Simulation summary

Compound	Space group	System	Theory	Volume [Å^3/atom]	expt.
hexagonal Ni2P	P-62m, #189	-	r2SCAN	10.9	volume = 11.17 Å³/atom (diffraction)
Ca4BiAsO	I4/mmm	random alloy	r2SCAN+rVV10	24.3	-
WO2	P42/mnm	-	r2SCAN+U	11.7	WO2 (P21/c): volume = 11.09 Å³/atom (diffraction)
CrGeTe3	R-3	-	r2SCAN+rVV10	28.3	volume = 27.36 Å³/atom (270 K, diffraction)
Ca0.5Sr1.5CuO3	Immm, #71	randomly substituted solid solution	r2SCAN	14.0	-
β-ZrMo2O8	-	-	r2SCAN	13.1	volume = 13.00 Å³/atom (diffraction)
monoclinic PdPtTe	C2/m, #12	-	r2SCAN+rVV10	21.3	-
inverse spinel NiGa2O4	Imma, #74	-	r2SCAN+U	10.1	-
Ni0.875Zn0.125WO4	P2/c	random alloy	r2SCAN+U	10.8	-
tetragonal PuSnOSe2	P4/nmm, #129	-	r2SCAN+rVV10	21.9	-
tetragonal Zr2SiAsSe2	P-4m2, #115	-	r2SCAN+rVV10	18.9	-
orthorhombic NbRuSi	Ima2, #46	-	r2SCAN	14.6	-
Co21GaCrB6	Fm-3m, #225	randomly substituted solid solution	r2SCAN	9.7	-
Ti0.067Hg0.933Se	F-43m, #216	randomly substituted solid solution	r2SCAN+rVV10	28.9	-
CuAlSe1.5S0.5	I-42d, #122	randomly substituted solid solution	r2SCAN	20.8	-
V0.5Ta0.5Si2	P6222, #180	randomly substituted solid solution	r2SCAN	13.5	-
La2Sb0.75Bi0.25	I4/mmm, #139	randomly substituted solid solution	r2SCAN+rVV10	32.9	-
rhodonite (MnSiO3)	-	-	r2SCAN+U	11.7	volume = 11.50 Å³/atom (diffraction)
hexagonal Zr4AlC3	P63/mmc, #194	-	r2SCAN	15.3	-
Ca0.75Sr2.25SiO	Pnma, #62	randomly substituted solid solution	r2SCAN+rVV10	24.1	-
CdSnP1.5As0.5	I-42d, #122	randomly substituted solid solution	r2SCAN+rVV10	25.9	-
SiGeON2	Cmc21	random alloy	r2SCAN	12.8	-
tetragonal Zr3Te	I-4, #82	-	r2SCAN	23.0	-
Pt0.524Au0.476Al2	Fm-3m, #225	randomly substituted solid solution	r2SCAN	17.6	-
triclinic CaNiP2O7	P-1, #2	-	r2SCAN+U	11.3	volume = 11.32 Å³/atom (diffraction)
Hf4C3N	R-3m	-	r2SCAN	12.3	-
Mn0.75Sc0.25B2	P6/mmm, #191	randomly substituted solid solution	r2SCAN	8.5	-
Cr3Ge0.25Ir0.75	Pm-3n, #223	randomly substituted solid solution	r2SCAN	13.3	-
BaMo3O10	P21/c	-	r2SCAN	13.9	-
Ba0.75Sr0.25NbO3	Pm-3m, #221	randomly substituted solid solution	r2SCAN	13.6	-
V3Ge0.25Al0.75	Pm-3n	random alloy	r2SCAN	13.8	-
Cd0.65Zn0.35SnAs2	I-42d	random alloy	r2SCAN+rVV10	26.9	-